DFT results

With GGA-PBEsol, we obtain for monoclinic ordered Ba2Si0.5Ge0.5S2Se2 (space group Pm) (under uniaxial strain of +1.5% in the [010] direction) a static ε_r of 13. With HSE06, we obtain for tetragonal CsKS (cesium potassium sulfide) (space group P42/mmc) a unit-cell parameter a of 5.559 Å, a c of 7.861 Å, a D_calc of 2.790 g/cm3 and a mean nearest-neighbour (NN) spacing of 3.404 Å. With r²SCAN, we obtain for Nb2GaC MAX phase (space group P63/mmc) (+2.4% isotropic strain within the (10-10) plane) a DOS within ~0.2 eV of E_F of 0.434 states/eV per atom, a strain energy of 17.43 meV/atom and a mean biaxial stress (tension positive) of 7.894 GPa. With HSE06, we obtain for tetragonal Nb3B2 (niobium boride) (space group P4/mbm) a DOS within ~0.2 eV of E_F of 0.216 states/eV per atom. With PET-OMat-S (machine-learned potential), we obtain for tetragonal Cu2ZnCl4 (copper zinc chloride) (space group I-42m) a bulk modulus of 22 GPa. Calculations on tetragonal SrLiBi intermetallic (space group I41md) with r²SCAN yield a directionally averaged hole effective mass (harmonic mean) of 0.649 m₀. Calculations on tetragonal ZnIn2SnN4 (zinc indium tin nitride) (space group I-4) with GGA-PBEsol (remark: doubtful) yield a direction-averaged lattice contribution to the thermal conductivity at 300 K of 47.44 W/mK, a κ_L,c(300 K) of 44.11 W/mK and an isotropic average of the lattice thermal conductivity tensor at 300 K in the absence of isotopic disorder of 51.46 W/mK. Experiment gives VZn3 (Pm-3m) a volume of 14.24 Å³/atom (diffraction). Calculations on orthorhombic VZn3 intermetallic (space group Fmmm) with GGA-PBEsol yield a volume per atom of 14 Å^3/atom. Calculations on monoclinic K2TiCl2I4 (space group C2/m) with GGA-PBEsol (remark: without LO-TO splitting) yield an ω_max(Γ) of 359 cm^-1. Calculations on orthorhombic AgAuO2 (silver gold oxide) (space group Pmmm) with GGA-PBEsol yield a volume per atom of 15 Å^3/atom. With HSE06, we obtain for hexagonal BaIn2 intermetallic (space group P6/mmm) a wavenumber of the lowest-lying optical phonon at the Brillouin zone centre (negative if imaginary) of 35.48 cm^-1. Calculations on EuGe2-type BaSi2 with HSE06 yield a wavenumber of the lowest-lying optical phonon at the Brillouin zone centre (negative if imaginary) of 140.2 cm^-1.